Simulation summary

HSE06 run on Mg₁₀Al₃O₄(NH)₂(CN₂)₈F (R3m) finished: calculated band gap = 1.7 eV
r2SCANh run on La6Ge2RuS14 (P3) finished: calculated band gap = 2.2 eV
r2SCAN+rVV10 run on K₃Al₁₁O₁₈ (C2) finished: calculated band gap = 4.0 eV
r2SCAN run on MgCo10Zn4Si5 (I4/m) finished: calculated band gap = 0.0 eV
DD-r2SCANH with spin-orbit coupling run on ZnSi₃C₂N₂ (P-4m2) finished: calculated band gap = 3.4 eV
HSE06 run on TlAgMgCdSe₄ (P222₁) finished: calculated band gap = 0.8 eV
MS2 run on Zn₅InTe₆ (R3m) finished: calculated band gap = 0.0 eV
HSE06 run on KCu2PSe4 (P3121) finished: calculated band gap = 1.9 eV
HSE06 run on ordered In₀.₅Al₀.₅P (Pmn2₁) finished: calculated band gap = 2.1 eV; vs observed: In0.5Al0.5P (alloy, F-43m): smallest direct gap = 2.69 eV (film, 5 K)
r2SCAN run on Be₁₃C₅N₂ (I-4m2) finished: calculated band gap = 1.8 eV
HSE06 run on La₂GaAlO₆ (R-3) finished: calculated band gap = 5.8 eV
HSEsol run on Al₃₁Sn₁₆BiTe₁₆ (P2) finished: calculated band gap = 1.1 eV
HSE06+D3 run on BaCuScTe2S (Cmcm) finished: calculated band gap = 0.9 eV
revTPSS run on Cu₂P (Fm-3m) finished: calculated band gap = 0.0 eV
HSE06 run on AgPSF₂ (P2₁/c) finished: calculated band gap = 4.0 eV
r2SCAN+rVV10 run on Co4P3S (Pm) finished: calculated band gap = 0.0 eV
HSE06 run on ordered Hg₀.₇₅Zn₀.₂₅F (P2₁/c) finished: calculated band gap = 1.5 eV
r2SCAN run on BaSrLaInO₅ (Pnma) finished: calculated band gap = 3.2 eV
HSE06 run on Na₂SeO₄ (Fddd) finished: calculated band gap = 5.7 eV
r2SCAN run on Co4SiSb2 (P63/mmc) finished: calculated band gap = 0.0 eV
HSE06 run on TaS₂Cl₂ (P-1) finished: calculated band gap = 2.5 eV
r2SCAN run on La2GdHfO5N (Cmc21) finished: calculated band gap = 2.7 eV
G0W0 with spin-orbit coupling run on SnTa₂O₆ (C2/c) finished: calculated band gap = 3.7 eV
GW (G0W0@r2SCAN) run on tetragonal GeO₂, start: r²SCAN finished: calculated band gap = 4.4 eV; vs observed: band gap = 4.68 eV (rutile)